Compound & Symmetry & Case & observed & Theory & Remark & Volume per atom [Å³/atom] \\
\hline
cubic CoNi3Si8 & No. 221 & - & - & SevenNet-0 (machine-learned potential) & - & 13 \\
orthorhombic TaNb5N6 & No. 44 & - & - & DFT (r2SCAN) & - & 11 \\
trigonal ordered ZnSe0.5Te0.5 & No. 156 & - & - & LAK & - & 27 \\
tetragonal TiAu4 & No. 87 & - & - & PET-OMat-S (machine-learned potential) & - & 17 \\
rhombohedral Mg2LaNi9 & No. 166 & -0.5% biaxial strain in the (0001) plane & - & PET-OMat-S (machine-learned potential) & - & 14 \\
orthorhombic ordered SnTe0.5Se0.5 & No. 26 & - & - & rev-vdW-DF2 & - & 30 \\
orthorhombic Sn2Si3CGe4 & No. 44 & +1% biaxial strain in the (001) plane & - & DFT (PBEsol) & - & 21 \\
fcc molybdenum & - & - & Mo (Im-3m): volume = 15.57 Å³/atom (diffraction) & DFT (PBE) & - & 16 \\
gray selenium (Se) & - & -1.2% biaxial strain in the (0001) plane & unstrained Se (P3121): volume = 27.26 Å³/atom (diffraction) & MACE-MPA-0+D3(BJ) (machine-learned potential) & doubtful: it relaxed to a cell whose proportions differ from the given one's by over 8% & 28 \\
tetragonal MgSnZn2O4 & No. 111 & -0.8% uniaxial strain along [001] & - & DFT (PBE) & - & 14 \\
cubic zirconium(III) nitride & No. 216 & - & ZrN (Fm-3m): volume = 11.99 Å³/atom (diffraction) & DFT (PBE) & - & 15 \\
trigonal NiCo5Pd2 & No. 156 & +3% biaxial strain in the (0001) plane & - & DFT (LDA) & - & 12 \\
rhombohedral Y2LuScO6 & No. 146 & R3 order with 50% unlike pairs & - & SevenNet-l3i5 (machine-learned potential) & - & 14 \\
orthorhombic Co2PtAl & No. 47 & - & - & MACE-MPA-0 (machine-learned potential) & - & 13 \\
alpha-iron(II) sulphate & - & +2.4% uniaxial strain along [100] & unstrained FeSO4 (Pnma): volume = 11.81 Å³/atom (293 K, diffraction) & MACE-MPA-0 (machine-learned potential) & - & 12 \\
ZnTe & F-43m & - & volume = 28.22 Å³/atom (diffraction) & DFT (PBE) & - & 30 \\
rock salt aluminum monophosphide & No. 225 & - & - & DFT (PBE) & - & 16 \\
hexagonal Li2CdPb & No. 187 & - & Li2CdPb (F-43m): volume = 19.97 Å³/atom (diffraction) & SCAN & - & 22 \\
NbAlN & P31m & - & - & DFT (PBE) & - & 12 \\
PbTiO3 & Amm2 & - & PbTiO3 (P4mm): volume = 12.66 Å³/atom (90 K, diffraction) & PBE+U & - & 13 \\
BaSiO3 & Amm2 & -2% biaxial strain in the (001) plane & - & MACE-MPA-0 (machine-learned potential) & - & 14 \\
EuMnCoAs2 & I-4m2 & -1.2% uniaxial strain along [110] & - & SevenNet-0 (machine-learned potential) & - & 18 \\
LaSi2TaO8 & I-4m2 & at 2.5 GPa & - & SevenNet-0+D3(BJ) (machine-learned potential) & - & 12 \\
Cu3Sn & P63/mmc & at 3 GPa & Cu3Sn (Cmcm) at ambient pressure: volume = 14.29 Å³/atom (293 K, diffraction) & PET-OMat-S (machine-learned potential) & - & 14 \\